Calculated properties

We ran GGA-PBEsol on Au5CuSn2 (Pmm2) and found that its enthalpy of formation is -0.06 eV per atom.
We ran rigid-ion Morse (force field) on anatase-type tin(IV) oxide (ε_biax = +1.2% in the (001) plane) and found that its atomic volume is 13.4 Å³ per atom. Experiment gives unstrained SnO2 (P42/mnm) a volume of 11.92 Å³/atom (diffraction).
We ran PBE+D3(BJ) on In3SbS2Se4 (Cm) (+0.5% [100] uniaxial strain) and found that its unit-cell parameter a is 6.941 angstrom, its cell length b is 3.912 angstrom, its unit cell dimension c is 18.54 angstrom, its density is 5.583 g cm⁻³, its average nearest-neighbor distance is 2.654 angstrom and its d_min(In–first shell) is 2.526 angstrom.
When Pd4GeGa (P-6m2) is calculated with GGA-PBEsol, the D(E) averaged from about 0.2 eV below to about 0.2 eV above E_F is 0.424 states/eV per atom.